compound & symmetry & case & method & calculated smallest direct gap [eV] & observed \\
\hline
2H-SiC (10-10) surface & - & 10.7 Å film, hydrogen-capped & PBE+D3(BJ) & 3.009 & bulk SiC (3C, F-43m): smallest direct gap 6.0 eV (298 K) \\
TiO$_2$ (0 1 0) surface & Pnma, orthorhombic & 9.2 Å film & r2SCAN & 3.662 & bulk TiO2 (anatase, I41/amd): smallest direct gap 3.5 eV \\
CdO & F-43m & (110) surface, 5.4 Å film & PBE & 0.780 & bulk CdO (rock salt, Fm-3m): smallest direct gap 2.3 eV \\
WMoS$_3$Se & Pm, monoclinic & - & LAK & 1.545 & - \\
Bi$_3$SbSeTe$_5$ & Cm, monoclinic & freestanding sheet, 2 layers & HSEsol & 0.855 & - \\
MgSnN$_2$ (11-20) surface & R3m, rhombohedral & 6.8 Å film & HSE06 & 1.381 & bulk MgSnN2 (alloy, Fm-3m): band gap 2.3 eV \\
HfSe$_2$ (0 0 1) surface & P2$_1$/c, monoclinic & 12.9 Å film & PBEsol & 1.028 & bulk HfSe2 (1T, P-3m1): smallest direct gap 2.02 eV (reflectivity) \\
InAlO$_3$ & R3m, rhombohedral & - & WC & 2.366 & - \\